Computed values

DFT-PBEsol gives Zn6Se5O [P31m] a cell volume per atom of 20.2 Å³/atom.

PET-OMat-S (machine-learned potential) predicts that the Au-In-Sn compound AuInSn [Ima2] has a cell volume per atom of 23.8 Å³/atom.

HSE06+D3(BJ) gives zirconium niobium selenide (ZrNbSe4) [P2/m] a cell volume per atom of 21.5 Å³/atom.

DFT (LDA) gives lanthanum aluminum carbide (La3AlC) [Pm-3m] a cell volume per atom of 26.4 Å³/atom.

PET-OMAD-S (machine-learned potential) gives HfZnNa2SeS3 [Cm] a cell volume per atom of 25.5 Å³/atom.

DFT-PBEsol predicts that platinum silicide (PtSi2) [Pnnm] has a cell volume per atom of 15.8 Å³/atom.

DFT-PBEsol gives LiRu2Si [Fm-3m] a cell volume per atom of 11.9 Å³/atom.

vdW-DF3-opt2 gives Mo2TiSi2C5 [P3m1] a cell volume per atom of 11.8 Å³/atom.

DFT-PBEsol gives barium indium phosphide (BaInP) [P3m1] a cell volume per atom of 30.2 Å³/atom.

DFT-r2SCAN gives In2Al5As4Bi3 [R3m] (uniaxially strained by -1.6% along [1-100]) a cell volume per atom of 28.0 Å³/atom.

rigid-ion Morse (force field) predicts that rhombohedral BaTiO3 [R3m] (-1.6% biaxial strain in the (11-20) plane) (remark: doubtful) has a cell volume per atom of 12.5 Å³/atom. When unstrained BaTiO3 (R3m) is measured, the volume is 12.85 Å³/atom (diffraction).

rVV10 gives Mo3WS6Te2 [P3m1] ((0001) biaxial strain, ε = -1.2%) a cell volume per atom of 20.0 Å³/atom.

r2SCAN+rVV10 gives manganese niobium oxide (MnNb2O6) [C2/m] a cell volume per atom of 12.5 Å³/atom. Experimentally, MnNb2O6 (Pbcn) has a volume of 11.73 Å³/atom (diffraction).

DFT-HSE06 predicts that Ag2Sr2PAs [P-6m2] (under an applied pressure of 4 GPa) has a cell volume per atom of 22.7 Å³/atom.

DFT-HSE06 predicts that LaCu2Ga3 [P6/mmm] has a cell volume per atom of 17.6 Å³/atom.

MACE-MPA-0 (machine-learned potential) gives nickel scandium germanide (Ni2ScGe2) [I4/mmm] a cell volume per atom of 15.1 Å³/atom.

DFT-PBEsol predicts that SrBa3H6Br2 [Cm] has a cell volume per atom of 19.9 Å³/atom.

DFT-PBEsol gives BaGaSb [P3m1] a cell volume per atom of 31.0 Å³/atom.

DFT-r2SCAN gives the Pt-Cd-Ag compound Pt6CdAg3 [Pm] ((010) biaxial strain, ε = +1.5%) a cell volume per atom of 16.3 Å³/atom.

DFT-PBEsol gives sodium lithium arsenide (Na2LiAs) [P6_3/mmc] a cell volume per atom of 21.4 Å³/atom.

TM predicts that yttrium cobalt nickel selenide (Y2CoNiSe6) [R-3] has a cell volume per atom of 19.3 Å³/atom.

DFT-r2SCAN predicts that GaCu2BSe4 [I-4] has a cell volume per atom of 19.3 Å³/atom.

rVV10 gives Ge3S2Se3Te [P3m1] a cell volume per atom of 23.5 Å³/atom.

vdW-DF gives the Hf-Ru-Ir compound HfRuIr6 [P4/mmm] a cell volume per atom of 15.5 Å³/atom.

Stillinger-Weber (force field) predicts that ZnHgSe2 [Cmmm] has a cell volume per atom of 27.6 Å³/atom.

MACE-MPA-0 (machine-learned potential) predicts that the Y-Ga-Al compound Y2Ga3Al3 [Pmmm] has a cell volume per atom of 19.4 Å³/atom.

r2SCAN+rVV10 gives niobium mercury iodide (NbHgI4) [C2/m] a cell volume per atom of 36.7 Å³/atom.

r2SCAN+D3(BJ) predicts that spinel Hf3N4 has a cell volume per atom of 13.1 Å³/atom. Experimentally, Hf3N4 (I-43d) has a volume of 10.75 Å³/atom (diffraction).

BEEF-vdW predicts that Mg3Si2 [P4/mbm] has a cell volume per atom of 19.1 Å³/atom.

DFT-HSE06 predicts that K2CsH6N3 [Cm] has a cell volume per atom of 16.0 Å³/atom.

DFT-HSE06 gives barium palladium germanide (BaPdGe3) [Fmm2] a cell volume per atom of 21.7 Å³/atom.

PET-MAD-S 1.6 (machine-learned potential) predicts that cesium indium zirconium fluoride (CsInZrF6) [C2] has a cell volume per atom of 23.2 Å³/atom.